Simulation summary

| Formula | Space group | Case | Functional | Remark | Volume [Å³/atom] | expt. |
|---|---|---|---|---|---|---|
| thortveitite-type indium germanate | - | +0.5% equibiaxial strain in (001) | GAM | - | 13.6 | unstrained In2Ge2O7 (C2/m): volume = 12.73 Å³/atom (300 K, diffraction) |
| Fr<sub>2</sub>LuAgBr<sub>6</sub> | Fm-3m | - | PET-MAD-S 1.6 (machine-learned potential) | - | 35.2 | - |
| Sr<sub>2</sub>HgGe | I4/mmm | - | r2SCAN | - | 29.7 | - |
| wurtzite beryllium sulfide | - | pressure: 16 GPa | LDA | - | 12.3 | - |
| LaPt2Al2B | P4/mmm | - | r2SCAN | - | 17.6 | - |
| Ba<sub>2</sub>SrO<sub>3</sub> | Immm | uniaxial [010] strain of -1.5% | r2SCAN | - | 19.8 | - |
| AlGaP<sub>2</sub>O<sub>8</sub> | Cm | - | r2SCAN | doubtful: two programs disagree under PBEsol | 10.9 | - |
| ScInZnSe<sub>3</sub> | Cmcm | +2% equibiaxial strain in (010) | r2SCAN | - | 25.4 | - |
| Zr<sub>2</sub>InN | P6<sub>3</sub>/mmc | - | r2SCAN | - | 17.5 | - |
| FrKBrCl | P2/m | - | HSE12 | - | 41.4 | - |
| TaRuIrCo | Pmmm | - | PBEsol | - | 13.6 | - |
| PbSiCSn | P3m1 | - | HISS | - | 22.3 | - |